DFT results

Within DFT (r2SCAN), InGaAl2N4 in P-42m is found to have a computed bandgap energy of 2.38 eV. Within HISS, HfRuVSi2 in I-4m2 (remark: doubtful) is found to have an isotropic shear modulus μ (Hill approximation) of 88.37 GPa, an E_VRH of 229.9 GPa, an elastic modulus C11 of 266.4 GPa, an elastic modulus C12 of 165.4 GPa, an elastic modulus C13 of 135.2 GPa and an elastic modulus C33 of 328.6 GPa. Ac2AsH2Br in P-3m1 was studied in DFT (r2SCAN), where its total (electronic + ionic) dielectric constant equals 15.2. Within DFT (PBEsol), GaAl6P7 in I-4m2 (remark: without LO-TO splitting) is found to have a highest Γ-point phonon frequency of 481 cm^-1. BaSnF6 (barium hexafluorostannate) in R-3m was studied in DFT (r2SCAN), where its heat of formation equals -3.36 eV per atom. InGa3N4 in R3m was studied in DFT (r2SCAN), where its theoretical density equals 6.368 g/cm^3, its average nearest-neighbor distance equals 1.960 angstrom, its a equals 3.263 angstrom, its lattice parameter c equals 32.24 angstrom and its ⟨dNN⟩ (N site, 4-fold coordination) equals 2.006 angstrom. ZnNi2Ga in Fm-3m was studied in DFT (PBEsol), where its mean atomic volume equals 11.7 Å3/atom. NbNi2Si2 in I4/mmm was studied in MACE-MPA-0 (machine-learned potential), where its heat of formation equals -0.58 eV per atom. Within vdW-DF2, TaMoCo2 in Cmmm is found to have a heat of formation of -0.05 eV per atom. Within DFT (r2SCAN), ZnMoN2 in P63/mmc is found to have a heat of formation of -0.42 eV per atom. In experiments on IrAl (Pm-3m), the formation enthalpy is -185 kJ/mol (give or take 0.018, by direct synthesis calorimetry). Within OFR2, IrAl in P3m1 is found to have a heat of formation of -0.41 eV per atom. Within DFT (PBEsol), CdMgSSe in P-4m2 is found to have a directional harmonic mean hole mass ⟨1/mh*⟩⁻¹ of 0.408 m_e, an isotropic shear modulus μ (Hill approximation) of 16.16 GPa, an E_VRH of 44.09 GPa, an elastic modulus C11 of 82.66 GPa and an elastic modulus C12 of 34.10 GPa. Within DFT (r2SCAN), V5Ru in Cmmm (+1.5% biaxial strain in the (100) plane, other dimensions held) (remark: without LO-TO splitting) is found to have a highest Γ-point phonon frequency of 290 cm^-1. Within DFT (PBEsol), Pt2CdAl in P4/mmm (constrained to the Pt2CdZn lattice) is found to have an intrinsic resistivity at 300 K of 5.3 μΩ-cm. Within rev-vdW-DF2, TaW2S2Se4 in P3m1 is found to have a computed bandgap energy of 0.00 eV. Within SOGGA11-X, Au3CuCl4 in I-42m (constrained to the Ag3CuCl4 lattice) is found to have a computed bandgap energy of 2.86 eV.